monoclinic GeSeF [No. 12] was studied in HSE, where its computed Eg^dir equals 2.94 eV and its computed band gap including spin-orbit coupling equals 2.45 eV.

orthorhombic SnCl4·2H2O [No. 60] was studied in r2SCAN+rVV10, where its mean Bader atomic volume of tin equals 11.7 Å3, its mean Bader atomic volume of oxygen equals 17.5 Å3, its mean Bader atomic volume of hydrogen equals 2.0 Å3 and its mean Bader atomic volume of chlorine equals 31.1 Å3.

Within HSE, rhombohedral CuBa2O2Br [No. 166] is found to have a computed Eg^dir of 3.82 eV and a computed band gap including spin-orbit coupling of 3.81 eV.

tetragonal Pt3TiLa2Ge4 [No. 115] was studied in r²SCAN, where its density of states at the Fermi energy equals 0.43 per eV per atom.

orthorhombic Al3AgCa4 [No. 25] was studied in r²SCAN, where its mean Bader charge on calcium atoms equals 1.32 e, its mean Bader charge on silver atoms equals -1.85 e and its mean Bader charge on aluminum atoms equals -1.15 e.

Within r²SCAN, tetragonal RhNi2Mo [No. 119] is found to have a n(Mo 4d) per atom summed over filled states of 5.2, a mean energy of the filled molybdenum 4d states measured from the Fermi level of -3.30 eV, a n(Ni 3d) per atom summed over filled states of 8.8, a mean energy of the filled nickel 3d states measured from the Fermi level of -2.05 eV, a n(Rh 4d) per atom summed over filled states of 8.2 and a mean energy of the filled rhodium 4d states measured from the Fermi level of -3.39 eV.

orthorhombic Mo2YB6 [No. 71] was studied in r²SCAN, where its rigidity modulus equals 171 GPa, its modulus of elasticity in tension equals 415 GPa, its Poisson coefficient equals 0.22, its mass per unit volume equals 6.17 g/cc, its bulk modulus B equals 242 GPa and its A^U equals 0.18.

Within r2SCAN + SOC, rhombohedral Au3K2CsAs2 [No. 166] is found to have a r2SCAN Eg w/ SOC of 0.91 eV.

Within HSE, PbNbF7 [P21/m] is found to have a computed band gap Eg of 5.9 eV.

rhombohedral Pd2Si [No. 166] was studied in r²SCAN, where its unscreened free-electron (Drude) plasma energy equals 6.15 eV, its unscreened plasma energy (minimum over polarisation directions) equals 5.64 eV, its energy of the lowest-lying plasmon equals 18.67 eV, its plasmonic quality factor −ε1/ε2 at 633 nm equals 0.17, its total solar absorptance of an opaque surface equals 39 % and its T_lum (film thickness 10 nm) equals 31 %. As measured, Pd2Si (P-62m) has a plasma energy of 2.8 eV (Drude fit to optical constants).

Within r2SCAN+rVV10, Na2NpBr6 [P42/mnm] is found to have a magnetic moment at the Np site of 2.96 μ_B.

Fe4B3 [C2/c] was studied in r²SCAN, where its net magnetic moment μ equals 1.2 μB/atom.

tetragonal RuZrBa3O7 [No. 107] was studied in r²SCAN, where its n(Ba 5p) per atom summed over filled states equals 5.9, its mean energy of the filled barium 5p states measured from the Fermi level equals -12.43 eV, its n(Zr 4d) per atom summed over filled states equals 1.8, its mean energy of the filled zirconium 4d states measured from the Fermi level equals -4.60 eV, its n(Ru 4d) per atom summed over filled states equals 5.9 and its mean energy of the filled ruthenium 4d states measured from the Fermi level equals -3.95 eV.

tetragonal Rh2Ti2Ca [No. 139] was studied in r²SCAN, where its wavelength of the reflectance dip equals 520 nm and its R at the reflectance dip equals 41 %.

Within r²SCAN, tetragonal CrTi4Sb2 [No. 140] is found to have a net magnetic moment μ of 0.0 μB/atom.

Within HSE, monoclinic Ho3SbO3 [No. 12] (remark: 4f levels left out) is found to have a computed band gap Eg of 0.9 eV.

monoclinic PdFeKO4 [No. 10] was studied in r2SCAN+U shifted to the HSE06 gap, where its n∞ equals 2.18, its optical permittivity ε_opt equals 4.74, its refractive index at 589 nm equals 2.30, its Δn(λ → ∞) equals 0.371, its birefringence at a wavelength of 589 nm equals 0.449 and its E_onset (direct absorption, α = 1/μm) equals 3.05 eV.

La2AuAl [P21/m] was studied in r²SCAN, where its absorptive part of the interband relative permittivity at 3 eV equals 7.5 and its absorptive part of the interband relative permittivity at 5 eV equals 4.9.

Within r2SCAN+U, monoclinic VKHSe2O7 [No. 11] is found to have a net magnetic moment μ of 0.0 μB/atom.

rhombohedral Ga6PtHf [No. 166] was studied in r²SCAN, where its principal EFG component Vzz at the Hf site equals 24.9 ×10²¹ V/m², its η of the EFG at Hf equals 0.00, its absolute value of the nuclear quadrupole coupling constant of hafnium equals 2031 MHz, its highest-frequency Hf NQR line equals 435 MHz, its principal EFG component Vzz at the Ga site equals -13.9 ×10²¹ V/m² and its η of the EFG at Ga equals 0.30.

Within r²SCAN, rhombohedral YTm3Li4S8 [No. 166] is found to have an E_hull of 1 meV/atom and a mass per unit volume of 4.60 g/cc.

Within r2SCAN+rVV10, monoclinic Mg(SCN)2·4H2O [No. 14] is found to have an absolute value of the nuclear quadrupole coupling constant of magnesium of 5.31 MHz, a highest-frequency Mg NQR line of 1.46 MHz, a principal EFG component Vzz at the C site of -3.37 ×10²¹ V/m², a η of the EFG at C of 0.04, a principal EFG component Vzz at the S site of 21.5 ×10²¹ V/m² and a η of the EFG at S of 0.12.

Within r²SCAN, tetragonal SnAl2Y5 [No. 140] is found to have a density of states at the Fermi level with spin-orbit coupling of 0.62 per eV per atom.

Within r²SCAN, monoclinic Ag3PtSr3 [No. 12] is found to have a (ρλ)_max (worst transport axis) of 34.0 ×10⁻¹⁶ Ω m².